When Fe2NiAl in F-43m is calculated with PET-OMat-S (machine-learned potential), the formation energy is -0.28 eV per atom. When GeHfO₃ in R3m, No. 160 is calculated with RPA@r²SCAN, the formation energy is -2.63 eV per atom. We ran GGA-PBEsol on SrMgCu₂ in P4/mmm, No. 123 and found that its formation energy is 0.05 eV per atom. We ran GGA-PBEsol on Nb₂Mo₄Co₃Ru₃ in Pmm2, No. 25 (2:2 superlattice) and found that its formation energy is 0.13 eV per atom. We ran RPA@r²SCAN on TiNbIr₂SiGe in P3m1, No. 156 (1:1 superlattice) (remark: doubtful: the cells may differ in a second way, such as a distortion that only some of them made, so their differences needn't come from the stated change) and found that its formation energy is -0.73 eV per atom. When TiPdAu in Cmmm, No. 65 (1:1 superlattice) is calculated with DFT-LDA (remark: doubtful: it includes the strain energy of another functional's geometry), the formation energy is -0.60 eV per atom. When NiPdSi in P4/nmm is calculated with mBEEF (remark: doubtful: it includes the strain energy of another functional's geometry), the formation energy is -0.68 eV per atom. When Ba2AgIrS4 in C2/m (1 + 1 superlattice) is calculated with GGA-PBEsol, the formation energy is -1.06 eV per atom. When FeCoC in P2/m (1 + 1 superlattice) is calculated with PET-OMat-S (machine-learned potential), the formation energy is 0.04 eV per atom. We ran r²SCAN on chalcopyrite CuAlTe₂ and found that its formation energy is -0.43 eV per atom. We ran PET-MAD-S 1.6 (machine-learned potential) on ReSTe in F-43m, No. 216 and found that its formation energy is -0.46 eV per atom. When anti-Ruddlesden–Popper Ca₄As₂O is calculated with GGA-PBEsol, the formation energy is -1.76 eV per atom. We ran GGA-PBEsol on ζ-Nb₄C₃ and found that its formation energy is -0.65 eV per atom. We ran BLYP on Hf₄In in Immm, No. 71 (remark: doubtful: it includes the strain energy of another functional's geometry) and found that its formation energy is 0.00 eV per atom. We ran r²SCAN on TiNiSi-type MnCoGe and found that its formation energy is -0.26 eV per atom. We ran PET-OMat-S (machine-learned potential) on HfFe₂Al in Fm-3m, No. 225 and found that its formation energy is -0.35 eV per atom. We ran r²SCAN on MnCo in Cmcm, No. 63 (remark: doubtful: a missing or small moment may come from starting with too little spin, or none) and found that its formation energy is 0.42 eV per atom. We ran r²SCAN+SOC on Ba₂ScBiN₆ in P4/mmm, No. 123 (2:2 superlattice) and found that its formation energy is 0.42 eV per atom. We ran GGA-PBEsol on Cu3Au-type PtCu₃ and found that its formation energy is -0.13 eV per atom. In experiments on it, the formation enthalpy is -43.2 kJ/mol. We ran PET-OMat-S (machine-learned potential) on AgPtCu2 in P2/m (3 + 3 superlattice) and found that its formation energy is -0.01 eV per atom. When LaCoNi in Imma is calculated with GGA-PBEsol, the formation energy is -0.16 eV per atom. We ran r²SCAN on C15 NbCo₂ in Fd-3m, No. 227 and found that its formation energy is 0.00 eV per atom. Experimentally, NbCo2 (Fd-3m) has a formation enthalpy of -13.7 kcal/mol, or -0.198 eV/atom (298 K). We ran HSE on HfTiWAl₂Ga in Cm, No. 8 (1:1 superlattice) and found that its formation energy is -0.34 eV per atom. We ran RPA@r²SCAN on VCoSi in P6₃/mmc, No. 194 and found that its formation energy is -0.40 eV per atom. When Fe₂CoPt in P-6m2, No. 187 is calculated with GGA-PBEsol, the formation energy is 0.04 eV per atom. We ran r²SCAN on AgInSeS in P3m1 (3 + 3 superlattice) and found that its formation energy is -0.50 eV per atom. When Sc₂RuCu in Fm-3m, No. 225 is calculated with PET-OMat-S (machine-learned potential), the formation energy is -0.45 eV per atom. We ran GGA-PBEsol on LaYIr2As2 in Pmm2 (2 + 2 superlattice) and found that its formation energy is -0.99 eV per atom. When TiVB2 in Pmc21 (1 + 1 superlattice) is calculated with DFT-LDA (remark: doubtful: it includes the strain energy of another functional's geometry), the formation energy is -0.87 eV per atom. We ran GGA-PBEsol on NbMoW₆ in Pmmn, No. 59 (2:2 superlattice) and found that its formation energy is -0.04 eV per atom. When Cs2PdBiSb in C2/m (2 + 2 superlattice) is calculated with SevenNet-0+D3(BJ) (machine-learned potential) (remark: doubtful: it relaxed to a cell whose proportions differ from the given one's by over 8%), the formation energy is -0.42 eV per atom. When NiAs-type ScTe is calculated with DFT-LDA (remark: doubtful: it includes the strain energy of another functional's geometry), the formation energy is -1.26 eV per atom.